* ordered AlAs0.5P0.5 in No. 160, 1/1 superlattice: SevenNet-0 (machine-learned potential) atomic volume 22 Å^3/atom
* lead diiodide, 2D sheet, parallel-stacked bilayer, I on top of I: HSEsol valence band maximum below the vacuum level 6.9 eV
* Mo2SSe3 in P3m1: CHGNet 0.3.0+D3(BJ) (machine-learned potential) atomic volume 19 Å^3/atom
* Mg6SSe5 in No. 8: DFT (LDA) (remark: doubtful: it includes the strain energy of another functional's geometry) E_form -1.3 eV/atom
* PbTl2GeTe2, 2D sheet, bilayer, parallel stacking, Te over Tl: PBE+D3(BJ) WF 5.0 eV
* ordered Al0.5Ga0.5P in No. 115, 1/1 superlattice: LAK B0 89 GPa
* InGaSeTe, sheet, two layers, turned 180°, Te over a hollow: DFT-PBE theoretical minimum direct energy gap 1.048 eV
* hafnium titanium zirconium nitride (HfTiZr2N4) in No. 25, 1/1 superlattice: MACE-MPA-0 (machine-learned potential) atomic volume 11 Å^3/atom
* scandium(III) oxide in No. 164: DFT-PBEsol atomic volume 11 Å^3/atom [expt.: Sc2O3 (Ia-3): volume 11.89 Å³/atom (296 K, diffraction)]
* TiWSeS in No. 156: PET-OMAD-S (machine-learned potential) modulus of rigidity (Hill average) 101.8 GPa, Young's modulus (Voigt–Reuss–Hill average) 254.6 GPa, stiffness matrix element C11 255.5 GPa, stiffness matrix element C12 104.4 GPa, stiffness matrix element C13 129.5 GPa, stiffness matrix element C33 311.9 GPa
* Hf3Zr3C2N2 in No. 148, 2/2 superlattice: PET-OMat-S (machine-learned potential) atomic volume 15 Å^3/atom
* Mg2ZnCuO4 in P-6m2, 2 + 2 superlattice: DFT-PBEsol density 4.556 g/cm3, average nearest-neighbor distance ⟨dNN⟩ 2.013 Å, a-axis length 3.487 Å, lattice parameter c 16.72 Å, average distance from Zn to its 5 nearest neighbors 2.059 Å, average distance from Cu to its 5 nearest neighbors 2.028 Å
* zirconium titanium niobium nitride (ZrTiNbN3) in No. 156: DFT-PBEsol DOS near EF (about ±0.4 eV) 0.391 states/eV per atom
* cuprous iodide, 2D sheet, bilayer, parallel stacking, I over Cu: PBE+D3(BJ) valence band maximum below the vacuum level 4.7 eV
* Ni2GeSi in Pmc21: DFT (LDA) (remark: doubtful: it includes the strain energy of another functional's geometry) E_form -0.4 eV/atom
* ferroelectric LiNbO3 in R3c: PET-OMat-S+D3(BJ) (machine-learned potential) atomic volume 11 Å^3/atom [expt.: volume 10.62 Å³/atom (293 K, diffraction)]
* CuPt-ordered Ga2PAs in R3m: PET-OMat-S (machine-learned potential) E_form -0.4 eV/atom
* molybdenum(IV) sulfide, 2D sheet: DFT-HSE06 valence band maximum below the vacuum level 6.4 eV
* HfSSe, sheet, two layers, parallel, S over Se: PBE+D3(BJ) (remark: doubtful) E_vac − E_CBM 5.1 eV
* barium lead hafnium oxide (BaPbHf2O6) in No. 123: DFT-PBEsol E_form -3.1 eV/atom
* Ga2NP in No. 156: PET-MAD-S 1.6 (machine-learned potential) atomic volume 16 Å^3/atom
* FeCoPt3PdNi2 in No. 25, 2/2 superlattice: DFT-PBE atomic volume 14 Å^3/atom
* ordered W0.25Mo0.75 in No. 123: optB88-vdW DOS near EF (about ±0.4 eV) 0.609 states/eV per atom
* Ga4N2PAs in No. 6: MACE-MPA-0 (machine-learned potential) atomic volume 17 Å^3/atom